Experimentally, CdCr2Se4 (Fd-3m) has an electronic permittivity of 11.3 (spinel, 80 K). When spinel CdCr₂Se₄ (at the r²SCAN equilibrium geometry) is calculated with r2SCAN with independent particles and HSE06's gap, the high-frequency relative permittivity is 8.84.
Experiment gives ZnTe (F-43m) a zone-centre TO phonon of 5.47 THz. We ran vdW-DF2 on cubic ZnTe and found that its zone-center TO phonon frequency is 148 cm^-1.
Experimentally, Y3Fe5O12 (Ia-3d) has a bulk modulus of 163.97 GPa (garnet, cubic, 293 K, adiabatic, from single-crystal elastic constants, ultrasonic pulse). We ran DFT-PBEsol on Y3Fe5O12 (Ia-3d) and found that its bulk elastic modulus is 160 GPa.
In experiments on LiInS2 (Pna21), the volume is 22.43 Å³/atom (diffraction). We ran DFT (LDA) on LiInS₂ (Pna2₁, no. 33) and found that its atomic volume is 21.6 Å3/atom.